rock-salt RbI (Fm-3m); r2SCAN0; high-frequency dielectric constant: 2.57; vs measured: electronic permittivity = 2.6 (square of refractive index)
beta-NaFeO2-type LiGaS2, geometry optimized with r2SCAN; G₀W₀@r2SCAN; computed electronic band gap: 4.90 eV; vs measured: optical gap = 4.02 eV (at 80 K, from a Tauc plot of absorption, on a single crystal)
LiGdF4 (I4_1/a); DFT-PBEsol (remark: in its own antiferromagnetic order); magnetic moment per atom: 0.00 μB per atom
ferrosilite (FeSiO3) (Pbca); HSEsol; computed electronic band gap: 3.07 eV